Computed values

At the SCAN level, pyrite-type silicon diphosphide shows a formation energy from the elements of -0.14 eV/atom. According to MS2, c-trizirconium tetranitride has a formation energy from the elements of -1.63 eV/atom. According to BLYP, LaOBr in P4/nmm (remark: it relaxed far from the starting structure) has a formation energy from the elements of -3.10 eV/atom. According to LAK, rhombohedral LuCo$_3$ in R$\bar{3}$m has a formation energy from the elements of -0.10 eV/atom. According to HSE06+D3, monoclinic AuCl$_3$ (auric chloride) in P2$_1$/c has a formation energy from the elements of -0.31 eV/atom. When it is measured, the formation enthalpy is -118 kJ/mol (298 K). At the DFT-r2SCAN level, orthorhombic Fe$_3$Al$_2$Si$_4$ in Cmcm shows a formation energy from the elements of -0.25 eV/atom. According to optB86b-vdW, trigonal MnI$_2$ (manganous iodide) in P$\bar{3}$m1 has a formation energy from the elements of -0.42 eV/atom. In the lab, MnI2 (P-3m1) shows a formation enthalpy of -242.7 kJ/mol, or -0.8385 eV/atom (298 K). According to DFT-PBE, beta-HfB$_2$O$_5$ has a formation energy from the elements of -2.78 eV/atom. At the SCAN level, macedonite (lead(II) titanate) shows a formation energy from the elements of -2.53 eV/atom. Experiment gives PbTiO3 (P4mm) a formation enthalpy of -1198.7 kJ/mol, or -2.4847 eV/atom (macedonite, 298.15 K). At the rev-vdW-DF2 level, triclinic Ba$_2$B$_{10}$O$_{17}$ in P$\bar{1}$ shows a formation energy from the elements of -2.70 eV/atom. At the DFT-PBE level, monoclinic Li$_2$In$_2$SiS$_6$ in Cc shows a formation energy from the elements of -0.88 eV/atom. At the DFT-r2SCAN level, ScNi in Pm-3m shows a formation energy from the elements of -0.46 eV/atom. Experiment gives it a formation enthalpy of -89.3 kJ/mol (give or take 0.024, by direct synthesis calorimetry).